formula & symmetry & case & experiment & functional & remark & result \\
\hline
1T-cobalt diselenide & - & 2D slab, 1 layer & bulk CoSe2 (Pa-3): band gap 0 eV (a metal, no gap) & r²SCAN+rVV10 & - & calculated bandgap energy 0.00 eV \\
NiAlSn & F$\bar{4}$3m & - & - & SCAN+rVV10 & - & average DOS within approximately ±0.4 eV of the Fermi level 0.318 states/eV per atom \\
Sc3BiTe2 & I4/mmm & (110) surface, 11.7 Å film & - & LDA & doubtful: it includes the strain energy of another functional's geometry & surface energy per unit area 0.55 J m-2 \\
CaZnP & C2/m & (001) surface plane, 18.8 Å film & - & HSE06 & - & EA 1.78 eV \\
WMoCuAl$_9$ & P312 & Ga$_{\mathrm{Al}}$ (site 4 of 4), 1 in 27 & - & PBEsol & - & ΔE$_{sub}$ 0.20 eV \\
Ti$_2$VO$_4$ & Fdd2 & (100) surface plane, 9.5 Å film & - & SevenNet-l3i5 (machine-learned potential) & - & surface energy per unit area 1.12 J m-2 \\
Sc2TiSnN & P4/mmm & - & - & SCAN+rVV10 & - & average DOS within approximately ±0.4 eV of the Fermi level 0.784 states/eV per atom \\
Ca8PdAu5 & I-4 & neutral H interstitial, 28-atom cell, from the pure elements & - & MS-B86bl & doubtful: it includes the strain energy of another functional's geometry & defect formation energy -0.10 eV \\